Relaxed structures from a DFT study of interstitial Mg in ZrO2 (Pca21)

They can include metastable forms and reference structures, such as a clean host or a free molecule. Learned potentials proposed many of the starting structures, and made any amorphous part.

A periodic cell (MgO64Zr32), relaxed in r2SCAN with forces of up to 0.27 eV/Å left:
97
Lattice="10.5722 0 0 5.2861 -10.1442 0 5.2861 0 -10.1948" pbc="T T T"
Zr 18.715 -6.221 -10.187
Zr 16.074 -3.871 -10.185
Zr 10.689 -3.797 -10.184
Zr 10.869 -8.962 -10.093
Mg 13.784 -8.528 -10.091
Zr 8.045 -1.131 -10.146
O 14.695 -9.914 -8.939
O 19.908 -9.948 -8.9
O 17.272 -5.288 -8.921
O 11.956 -5.214 -8.904
O 9.341 -4.865 -8.913
O 14.6 -4.846 -8.934
O 12.045 -0.199 -8.921
O 6.581 -0.468 -8.758
O 13.866 -7.278 -8.503
O 16.627 -7.967 -8.377
O 8.632 -7.239 -8.356
O 11.274 -2.865 -8.35
O 8.641 -2.209 -8.364
O 13.909 -2.203 -8.358
O 11.224 -7.976 -8.286
O 5.953 -2.984 -8.31
Zr 15.654 -6.29 -7.711
Zr 10.396 -1.178 -7.65
Zr 12.937 -9.043 -7.625
Zr 18.397 -8.962 -7.623
Zr 10.392 -6.246 -7.631
Zr 7.743 -3.899 -7.639
Zr 13.036 -3.87 -7.609
Zr 5.074 -1.225 -7.607
O 14.414 -10.001 -6.381
O 6.481 -5.311 -6.373
O 11.781 -5.267 -6.352
O 9.137 -4.894 -6.363
O 14.427 -4.912 -6.378
O 11.791 -0.204 -6.395
O 9.146 -9.985 -6.337
O 6.469 -0.209 -6.289
O 15.107 -7.309 -5.927
O 7.232 -7.991 -5.795
O 12.478 -7.952 -5.775
O 9.845 -7.273 -5.827
O 7.219 -2.922 -5.79
O 12.498 -2.902 -5.798
O 4.55 -2.241 -5.78
O 9.859 -2.207 -5.821
Zr 15.996 -8.976 -5.171
Zr 10.733 -8.944 -5.064
Zr 8.082 -6.259 -5.109
Zr 13.383 -6.266 -5.093
Zr 5.44 -3.937 -5.099
Zr 10.717 -3.899 -5.084
Zr 8.078 -1.203 -5.099
Zr 13.377 -1.215 -5.094
O 11.967 -0.213 -3.861
O 9.331 -9.967 -3.814
O 14.651 -9.959 -3.845
O 6.724 -5.261 -3.804
O 11.993 -5.281 -3.805
O 9.351 -4.895 -3.819
O 14.656 -4.908 -3.804
O 6.715 -0.188 -3.799
O 5.99 -7.948 -3.377
O 8.69 -7.277 -3.317
O 13.962 -7.269 -3.285
O 5.993 -2.851 -3.275
O 11.276 -2.892 -3.265
O 8.653 -2.162 -3.261
O 11.299 -7.977 -3.213
O 3.349 -2.184 -3.25
Zr 7.727 -8.949 -2.693
Zr 13.132 -8.992 -2.591
Zr 7.752 -3.836 -2.586
Zr 5.16 -6.295 -2.496
Zr 10.422 -6.271 -2.535
Zr 13.047 -3.893 -2.547
Zr 5.112 -1.166 -2.548
Zr 10.442 -1.161 -2.544
O 14.488 -9.96 -1.291
O 9.18 -9.804 -1.261
O 11.814 -5.28 -1.26
O 6.471 -5.119 -1.28
O 3.868 -4.848 -1.26
O 9.187 -4.813 -1.311
O 6.605 -0.235 -1.289
O 1.276 -0.144 -1.304
O 7.189 -7.671 -0.968
O 12.598 -7.948 -0.756
O 4.613 -7.238 -0.692
O 1.931 -2.869 -0.732
O 7.245 -2.878 -0.692
O 9.911 -2.17 -0.703
O 4.577 -2.097 -0.714
O 9.869 -7.263 -0.632
Zr 11.041 -8.991 -0.019
Zr 8.035 -5.953 -0.047
Zr 8.169 -1.187 -0.014

A periodic cell (MgO64Zr32), relaxed in r2SCAN with forces of up to 0.28 eV/Å left:
97
Lattice="10.5722 0 0 5.2861 -10.1442 0 5.2861 0 -10.1948" pbc="T T T"
Zr 10.612 -8.883 -10.174
Zr 16.118 -3.89 -10.19
Zr 13.384 -1.223 -10.174
Mg 13.54 -8.966 -9.99
Zr 7.94 -1.692 -9.848
O 12.172 -10.135 -8.937
O 14.758 -10.002 -8.901
O 19.966 -9.965 -8.88
O 17.163 -5.365 -8.871
O 11.982 -5.242 -8.917
O 9.38 -4.943 -8.895
O 14.604 -4.874 -8.917
O 12.091 -0.156 -8.879
O 13.846 -7.407 -8.53
O 6.118 -2.658 -8.546
O 8.636 -7.281 -8.41
O 11.294 -2.854 -8.394
O 11.249 -7.95 -8.306
O 16.583 -7.975 -8.343
O 13.958 -2.194 -8.341
O 8.706 -2.179 -8.034
Zr 15.645 -6.289 -7.679
Zr 7.748 -3.95 -7.701
Zr 13.046 -3.874 -7.654
Zr 18.361 -8.917 -7.593
Zr 10.405 -6.281 -7.621
Zr 10.458 -1.168 -7.603
Zr 5.132 -1.128 -7.626
Zr 13.05 -8.901 -7.349
O 6.45 -5.284 -6.367
O 11.802 -5.288 -6.376
O 9.127 -4.909 -6.368
O 14.429 -4.906 -6.382
O 9.133 -9.961 -6.331
O 14.425 -9.998 -6.281
O 6.482 -0.171 -6.321
O 11.79 -0.177 -6.329
O 15.004 -7.381 -5.953
O 12.501 -2.905 -5.854
O 4.57 -2.208 -5.885
O 7.178 -7.947 -5.789
O 9.811 -7.295 -5.812
O 7.188 -2.897 -5.809
O 12.416 -7.929 -5.691
O 9.897 -2.179 -5.736
Zr 15.989 -8.988 -5.072
Zr 8.062 -6.242 -5.09
Zr 13.379 -6.213 -5.085
Zr 5.445 -3.871 -5.103
Zr 10.691 -3.92 -5.133
Zr 13.36 -1.219 -5.118
Zr 10.67 -8.972 -5.023
Zr 8.106 -1.26 -5.034
O 9.312 -9.994 -3.802
O 11.958 -5.3 -3.824
O 6.692 -5.238 -3.813
O 9.331 -4.904 -3.818
O 14.625 -4.909 -3.849
O 6.696 -0.195 -3.793
O 11.997 -0.223 -3.813
O 14.669 -9.981 -3.747
O 11.251 -2.896 -3.412
O 3.384 -2.233 -3.353
O 5.986 -7.91 -3.336
O 8.635 -7.271 -3.275
O 13.935 -7.281 -3.307
O 5.977 -2.853 -3.252
O 11.245 -7.996 -3.192
O 8.643 -2.188 -3.219
Zr 7.716 -8.981 -2.621
Zr 13.082 -8.99 -2.566
Zr 5.111 -6.24 -2.557
Zr 7.742 -3.865 -2.554
Zr 12.995 -3.875 -2.634
Zr 10.384 -6.283 -2.527
Zr 5.051 -1.171 -2.481
Zr 10.489 -1.254 -2.442
O 6.402 -10.119 -1.276
O 9.174 -9.801 -1.282
O 11.819 -5.256 -1.274
O 6.482 -5.221 -1.282
O 9.171 -4.852 -1.294
O 3.843 -4.811 -1.307
O 14.385 -9.947 -1.21
O 6.53 -0.244 -1.247
O 12.215 -2.643 -1.148
O 7.149 -7.804 -0.784
O 4.544 -7.196 -0.752
O 12.542 -7.916 -0.748
O 7.174 -2.895 -0.708
O 4.452 -2.191 -0.673
O 9.8 -2.204 -0.687
O 9.824 -7.276 -0.633
Zr 10.947 -8.96 0.001
Zr 8.068 -6.09 -0.039
Zr 13.371 -6.147 -0.003
Zr 5.409 -3.875 0
